Simulation summary

In<sub>2</sub>Pt<sub>3</sub>W in #123
functional: hybrid DFT (HSE06)
bulk elastic modulus: 199 GPa

AgInTi in #194
functional: r²SCAN+rVV10
DOS near E<sub>F</sub> (about ±0.2 eV): 0.884 states/eV per atom

MgSb<sub>2</sub>Zn<sub>2</sub> in #164
functional: TM
DOS near E<sub>F</sub> (about ±0.2 eV): 0.176 states/eV per atom

CuFeN in #129
functional: TPSS
magnetization M: 0.95 μB per atom

ordered GaP<sub>0.2</sub>As<sub>0.2</sub>Sb<sub>0.6</sub> in #160, under uniaxial strain of +1.5% in the [11-20] direction
functional: DFT-PBEsol
E(ε) − E(0): 1.376 meV per atom
uniaxial tensile stress (negative in compression): 1.172 GPa

In<sub>4</sub>SSb<sub>4</sub>Zn in #160
functional: DFT-PBEsol
volume: 31.8 A^3/atom

BGa<sub>4</sub>P<sub>5</sub> in #119
functional: DFT (r2SCAN)
heat of formation: -0.37 eV per atom

MoAlO4 in Cmmm
functional: PET-OMat-S (machine-learned potential)
remark: doubtful: it relaxed to a cell whose proportions differ from the given one's by over 8%
lowest zone-center optical phonon frequency (negative if imaginary): 153.3 cm^-1

MgVI4 in P2/m
functional: evGW@r²SCAN
theoretical band gap E<sub>g</sub>: 3.72 eV

ordered AlP<sub>0.25</sub>As<sub>0.75</sub> in #38
functional: DFT (r2SCAN)
lattice parameter a: 3.977 Å
b lattice parameter: 7.955 Å
unit-cell edge length c: 11.25 Å
crystallographic density D<sub>x</sub>: 3.394 g cm⁻³
average nearest-neighbor distance ⟨d<sub>NN</sub>⟩: 2.416 Å
min. As–1NN distance: 2.437 Å

SiO2 in P21
functional: DFT-PBEsol
remark: without LO-TO splitting
top zone-centre optical mode: 1234 cm^-1
measured: SiO2 (rutile (stishovite), P42/mnm): highest zone-centre phonon 967 cm⁻¹ (Raman scattering)

Al<sub>5</sub>AsInSb<sub>5</sub> in #156
functional: DFT-PBEsol
lowest zone-center optical phonon frequency (negative if imaginary): 29.97 cm^-1

AsF<sub>5</sub>ORb<sub>2</sub> in #107, (110)-plane biaxial strain: -1%
functional: DFT (r2SCAN)
remark: without LO-TO splitting
top zone-centre optical mode: 876 cm^-1

HgMg<sub>2</sub>Te<sub>3</sub> in #9
functional: PBEsol+D3
volume: 32.6 A^3/atom

AgAuZr<sub>2</sub> in #25
functional: DFT-PBEsol
volume: 19.0 A^3/atom

RhIr2Mg3 in P4/mmm, on the lattice of RhNi2Mg3
functional: DFT (r2SCAN)
DOS near E<sub>F</sub> (about ±0.2 eV): 0.647 states/eV per atom

HfGeAs in P4/nmm
functional: DFT (r2SCAN)
volume: 18.5 A^3/atom

Heusler Fe<sub>2</sub>MnSi, (110)-plane biaxial strain: +0.8%
functional: DFT-PBEsol
remark: without LO-TO splitting
top zone-centre optical mode: 355 cm^-1

Au<sub>2</sub>InPd<sub>2</sub>Sb in #115
functional: hybrid DFT (HSE06)
heat of formation: -0.25 eV per atom

ordered Ba<sub>0.5</sub>Sr<sub>0.25</sub>Ca<sub>0.25</sub>Te in #10
functional: DFT-PBEsol
bulk elastic modulus: 35 GPa

Ir<sub>2</sub>TiZn in #123
functional: DFT-PBEsol
bulk resistivity at room temperature: 9.5 μΩ-cm

AlBS<sub>4</sub>Zn in #82
functional: B1WC
theoretical band gap E<sub>g</sub>: 4.04 eV

ordered In<sub>0.25</sub>Ga<sub>0.25</sub>Al<sub>0.5</sub>Sb in #12
functional: MACE-MPA-0 (machine-learned potential)
heat of formation: 0.02 eV per atom

AgCuSn<sub>4</sub> in #123
functional: rMGGAC
DOS near E<sub>F</sub> (about ±0.2 eV): 0.438 states/eV per atom